We ran PBEsol+D3(BJ) on antimony(III) iodide (No. 148) (using the AsI₃ cell parameters) and found that its hole mass (harmonic mean over directions) is 0.912 m_e.

We ran DFT-PBE on ScRuZn₂ (No. 225) and found that its density of states within about 0.2 eV of the Fermi level is 1.086 states/eV per atom and its mean Fermi velocity is 3.310 10⁵ m/s.

When La₂ScAlO₆ (No. 87) (under biaxial strain of +2% in the (001) plane) is calculated with DFT-r2SCAN, the strain normal to the (001) plane is -1.221 %.

When ceria (ceric oxide) (+3% uniaxial deformation along [111]) is calculated with PET-OMat-S (machine-learned potential), the volume is 13.7 Å³/atom. In experiments on unstrained CeO2 (Fm-3m), the volume is 13.20 Å³/atom (diffraction).

We ran DFT-PBE on Hf₂ZrCN₂ (No. 139) (under biaxial strain of -2.4% in the (001) plane) and found that its strain normal to the (001) plane is 1.066 %.

We ran DFT (LDA) on cubic perovskite RbMnF3 (Pm-3m) and found that its formation energy is -2.58 eV/atom.

When NaLiTa₂O₆ (No. 155) is calculated with DFT-PBE, the formation energy is -2.63 eV/atom.

When AuLiSe (No. 123) is calculated with DFT-PBEsol, the elastic constant C44 is 0.97 GPa.

We ran DFT-PBEsol on Nb₂Al₂CN₃ (No. 65) and found that its volume is 9.9 Å³/atom.

We ran PBE+D3 on clinocervantite (antimony dioxide) and found that its calculated smallest direct gap is 2.410 eV. Experimentally, SbO2 (Pna21) has a band gap of 3.26 eV (powder, UV-vis absorption at room temperature).

We ran GFN1-xTB (tight binding) on Nb (Im-3m) and found that its bulk modulus is 101 GPa. Experiment gives it a bulk modulus of 170.2 GPa (bcc).

We ran DFT-PBEsol on MoAl₅ (No. 167) and found that its density of states within about 0.4 eV of the Fermi level is 0.251 states/eV per atom.

We ran DFT (LDA) on Ag₃Cu₃Sn₂ (No. 25) ((001) plane strained biaxially by +2%, remaining dimensions unchanged) (remark: doubtful) and found that its energy relative to the unstrained cell is 10.76 meV/atom.

When calcium nitride fluoride (No. 164) is calculated with HSE06@PBE, the calculated band gap is 2.58 eV.

When YSc₂N₃ (No. 139) is calculated with BLYP (remark: doubtful: the gap is so narrow that the bands may be crossed or inverted), the calculated smallest direct gap is 0.379 eV.

When Hf₂TiMoSi₂ (No. 11) (under biaxial strain of -2.4% in the (010) plane) is calculated with DFT-PBE, the lattice constant a is 6.769 Å, the lattice constant b is 3.669 Å, the lattice constant c is 8.046 Å, the density is 9.257 g/cm³, the mean distance to the nearest neighbour is 2.609 Å and the shortest distance from Hf to its first shell of neighbours is 2.717 Å.

We ran DFT-PBE on TbNi₂B₂ (No. 15) and found that its formation energy is -0.56 eV/atom.

When lithium hydride (No. 225) (under biaxial strain of +1% in the (001) plane) is calculated with HSE06@PBE, the calculated band gap is 3.86 eV.

When Hf₂N₂O (No. 44) is calculated with DFT-HSE06, the calculated smallest direct gap is 4.292 eV.

We ran DFT-PBEsol on PtCu₃Al₈ (No. 5) (remark: doubtful: it includes the strain energy of another functional's geometry) and found that its formation energy is -0.31 eV/atom.

We ran RPBE on NbMoO4 (Cmmm) (at 2 GPa) and found that its density of states within about 0.2 eV of the Fermi level is 0.590 states/eV per atom.

We ran PBE+D3 on cubic lanthanum aluminium oxide (-3% uniaxial deformation along [110]) and found that its mean electron effective mass is 0.52 m_e.

We ran DFT (LDA) on ZrTi₄N₅ (No. 139) and found that its volume is 9.7 Å³/atom.

When Mn₂Pd₃Ag₃ (No. 107) (+1.5% uniaxial deformation along [001]) is calculated with DFT-PBE, the volume is 16.1 Å³/atom.

We ran PBE+U on spinel zinc iron oxide and found that its volume is 11.1 Å³/atom. In the lab, it shows a volume of 10.74 Å³/atom (diffraction).

We ran PET-OMat-S (machine-learned potential) on ZrRuCo₅Ge₆ (No. 35) and found that its formation energy is -0.32 eV/atom.

When KLaSiS₄ (No. 11) (-1.5% uniaxial deformation along [100]) is calculated with MACE-MPA-0 (machine-learned potential), the volume is 26.7 Å³/atom.

We ran LDA (VWN) on InVTe₄ (No. 187) (ISPIN = 1) (remark: doubtful: it includes the strain energy of another functional's geometry) and found that its energy relative to the ferromagnetic start is -70.85 meV per V atom.

We ran HSE03 on NaSr₂LaTi₄O₁₂ (No. 111) (under biaxial strain of -1.6% in the (001) plane) and found that its calculated smallest direct gap is 3.110 eV.

When cubic calcium ruthenium trioxide (using the SrRuO₃ cell parameters) is calculated with DFT (LDA), the density of states within about 0.2 eV of the Fermi level is 0.839 states/eV per atom, the spin polarisation near the Fermi level is 14.44 % and the largest spin moment on one atom is 0.607 μB.

We ran optB88-vdW on Co₃Ge₂ (No. 187) (under uniaxial strain of +1.5% in the [0001] direction, other dimensions fixed) and found that its density of states within about 0.2 eV of the Fermi level is 0.925 states/eV per atom, its spin polarisation near the Fermi level is -29.43 % and its largest spin moment on one atom is 0.748 μB.

When Sc₆AlB₂Sb (No. 123) is calculated with PET-OMAD-S (machine-learned potential), the formation energy is -0.52 eV/atom.